{"formula": "SnMg2SiAs4", "sg": "I-4", "case": "-1% biaxial strain in the (100) plane", "xc": "PET-MAD-S 1.6 (machine-learned potential)", "volume [Å³ per atom]": 25}
{"formula": "InCuRbF6", "sg": "P-31c", "xc": "SevenNet-0 (machine-learned potential)", "volume [Å³ per atom]": 18}
{"formula": "L11 CuPt", "xc": "PET-OMAD-S (machine-learned potential)", "volume [Å³ per atom]": 13}
{"formula": "HfN", "sg": "P6_3/mmc", "xc": "r²SCAN", "volume [Å³ per atom]": 12, "measured": "HfN (Fm-3m): volume = 11.53 Å³/atom (diffraction)"}